DFT results

r²SCAN run on CoFe2TeSe2 (space group Pmmn) finished: E_f = -0.28 eV per atom
r²SCAN run on PON (phosphorus oxynitride) (space group P2_12_12_1) finished: volume = 13.0 Å3/atom
r2SCAN+U, harmonic run on delafossite CuInO2 (space group R-3m) finished: minimum Γ-point optical phonon frequency using r2SCAN with a Hubbard U correction (imaginary modes negative) = 121 cm⁻¹, highest Γ-point phonon frequency without LO-TO splitting (r2SCAN+U) = 665 cm⁻¹, minimum phonon frequency over cell-doubling q-points calculated with r2SCAN+U (negative values indicate imaginary modes) = 35 cm⁻¹, imaginary soft-mode frequency from r2SCAN with a Hubbard U correction (most negative value, 0 if none) = 0 cm⁻¹, highest r2SCAN+U phonon frequency = 721 cm⁻¹, centroid of the r2SCAN+U phonon DOS = 310 cm⁻¹ [measured: highest zone-centre phonon 678 cm⁻¹ (3-layer polytype, powder, Raman)]
r2SCAN+rVV10 run on CsMoOBr2F3 (space group C2/m), (021) surface finished: specific surface energy = 0.12 J m⁻²
r2SCAN+rVV10 run on AgAuGa2Te4 (space group I-4) finished: computed direct band gap = 0.29 eV
r²SCAN run on Fe5CoB2 (space group Pmn2_1), (100) surface finished: work function Φ = 3.74 eV
r²SCAN run on Ti5Sn3 (space group P6_3/mcm), (11-22) surface finished: work function Φ = 4.04 eV
GGA-PBEsol run on U2Mo2C3 (space group C2/m), (31-1) surface finished: specific surface energy = 2.21 J m⁻²
r²SCAN run on NiTaVO6 (space group C2/m) finished: ρ = 6.66 g/cc, decomposition energy ΔEd (compound minus competing phases) = 47 meV/atom, crystal binding energy relative to isolated atoms = 6.26 eV per atom
HSE run on Cs2NaInBi2 (space group Ibam) finished: computed direct band gap = 0.88 eV
Boltzmann equation in PET-MAD, on a structure that the potential relaxed and DFT didn't run on CdAlSbTe (space group R3m), temperature: 300 finished: κC/(κP + κC) at 300 K (phonon BTE, ML potential) = 0.62 %, proportion of heat-carrying phonon scattering due to 4-phonon interactions at 300 K (Peierls-Boltzmann equation, machine-learning force field) = 19.8 %, Λ50 at 300 K (phonon BTE, MLIP) = 65.8 nm, lattice contribution to the a-axis thermal conductivity at 300 K (MLFF + BTE) = 9.18 W m⁻¹ K⁻¹, lattice thermal conductivity κb at 300 K from BTE calculations with an ML potential = 9.18 W m⁻¹ K⁻¹, κL along c at 300 K (MLIP-BTE) = 6.66 W m⁻¹ K⁻¹
Boltzmann equation in r2SCAN run on MgAu2HfS4 (space group P2/m), temperature: 300 finished: BTE-calculated mean phonon thermal conductivity κph at 300 K using the r²SCAN functional = 3.51 W m⁻¹ K⁻¹, κ_lat along the lowest-conductivity axis (T = 300 K, r²SCAN) = 2.20 W m⁻¹ K⁻¹, r2SCAN anisotropy ratio (max/min) of the lattice thermal conductivity κL at 300 K = 2.3, mode-averaged phonon linewidth normalized by frequency at 300 K with the r2SCAN meta-GGA = 3.0 %, relative coherence contribution to the lattice thermal conductivity at 300 K (BTE, r2SCAN) = 4.58 %